## Ag3Cu (P4/nmm, tetragonal), (100) slab, 8.5 Å thick layer
r2SCAN+SOC results
electronic density of states near the Fermi level (within about 0.2 eV): 0.349 states/eV per atom

## AgMg3Y3Zn2 (P-62m, hexagonal), (10-10) slab, 12.9 Å thick layer
DFT-LDA results
electronic density of states near the Fermi level (within about 0.2 eV): 1.089 states/eV per atom

## Al2Co3Cu2 (R3m, rhombohedral), (11-20) slab, 3.9 Å thick layer
N12 results
electronic density of states near the Fermi level (within about 0.2 eV): 0.895 states/eV per atom
spin polarization around the Fermi energy: -59.91 %
maximum spin magnetic moment on a single atom: 1.761 Bohr magnetons

## SbZn2Zr (I-4m2, tetragonal), (100) slab, 7.9 Å thick layer
vdW-DF3-opt2 results
electronic density of states near the Fermi level (within about 0.2 eV): 0.590 states/eV per atom

## CuAl5, (110) film, about 9 Å thick ({111} on the underlying cubic axes), with Mg for the outermost Al
HSE06 hybrid DFT results
electronic density of states near the Fermi level (within about 0.2 eV): 0.369 states/eV per atom

## AsSnTe3 (R3m, rhombohedral)
r2SCAN+rVV10 results
electronic density of states near the Fermi level (within about 0.2 eV): 0.442 states/eV per atom

## CoPt3 (I4/mmm, tetragonal)
HSE06 hybrid DFT results
electronic density of states near the Fermi level (within about 0.2 eV): 0.673 states/eV per atom
spin polarization around the Fermi energy: -47.53 %
maximum spin magnetic moment on a single atom: 2.425 Bohr magnetons
lab value: CoPt3 (Pm-3m): ordered moment = 1.64 μB (for Co, polarized neutron diffraction)

## AlAs2Zr6 (P-62m, hexagonal), (10-10) slab, 19.0 Å thick layer
HISS results
electronic density of states near the Fermi level (within about 0.2 eV): 0.444 states/eV per atom

## AlCu4Sc5 (P4/mmm, tetragonal), (110) slab, 9.1 Å thick layer
r2SCAN meta-GGA results
electronic density of states near the Fermi level (within about 0.2 eV): 0.841 states/eV per atom

## IrMn5 (P-62m, hexagonal), (10-10) slab, 11.3 Å thick layer
r2SCAN meta-GGA results
electronic density of states near the Fermi level (within about 0.2 eV): 1.114 states/eV per atom

## Ni2PPd, (010)-oriented film, slab thickness of about 8 Å, indexed in the ordered cell, Pd atoms nearest the surface replaced with Rh
r2SCAN meta-GGA results
electronic density of states near the Fermi level (within about 0.2 eV): 0.697 states/eV per atom

## Ni2PdZr2, (100)-oriented film, slab thickness of about 10 Å, indexed in the ordered cell, Ni atoms nearest the surface replaced with Fe
DFT (PBEsol) results
electronic density of states near the Fermi level (within about 0.2 eV): 1.006 states/eV per atom
spin polarization around the Fermi energy: -20.03 %
maximum spin magnetic moment on a single atom: 1.988 Bohr magnetons